According to LDA, SnCa$_3$I$_8$ [P3m1] (+0.5% isotropic strain within the (0001) plane) has an atomic volume of 38.0 Å³/atom. At the GFN1-xTB (tight binding) level, Al$_3$PAs$_2$ [P3m1] (+2.4% isotropic strain within the (0001) plane) shows an atomic volume of 22.2 Å³/atom. According to PET-OMAD-S (machine-learned potential), MgSnSeTe [R3m] has an atomic volume of 26.0 Å³/atom. According to CHGNet 0.3.0 (machine-learned potential), Zn$_2$Hg$_2$Cd$_3$Te$_7$ [R3m] has an atomic volume of 34.5 Å³/atom. At the GGA-PBEsol level, TiZrHf$_2$O$_8$ [Pm] (uniaxial strain ∥ [010]: +0.8%) shows an atomic volume of 11.1 Å³/atom. At the PET-MAD-S 1.6 (machine-learned potential) level, NaSbSeTe [R3m] shows an atomic volume of 28.9 Å³/atom. At the GGA-PBE level, rock-salt TiN [Fm$\bar{3}$m] (external pressure of 12 GPa) shows an atomic volume of 9.2 Å³/atom. In experiments on TiN (Fm-3m) at ambient pressure, the volume is 9.49 Å³/atom (diffraction). According to PBE+D3(BJ), 2H-WSe$_2$ (+1% isotropic strain within the (0001) plane) has an atomic volume of 20.1 Å³/atom. Measurements on unstrained WSe2 (P63/mmc) find a volume of 20.15 Å³/atom (diffraction). According to GGA-PBEsol, Co$_3$Fe$_3$Si$_2$ [R3m] (-3% isotropic strain within the (0001) plane) has an atomic volume of 10.3 Å³/atom. At the PBE+D3 level, La6ZnGeC2 [P4/mmm] shows an atomic volume of 27.3 Å³/atom. According to PET-OMat-S (machine-learned potential), MnSrSb$_2$ [I$\bar{4}$m2] (external pressure of 8 GPa) has an atomic volume of 23.2 Å³/atom. At the LDA level, VScCa$_2$O$_6$ [I4/m] (-1% isotropic strain within the (001) plane) shows an atomic volume of 10.8 Å³/atom.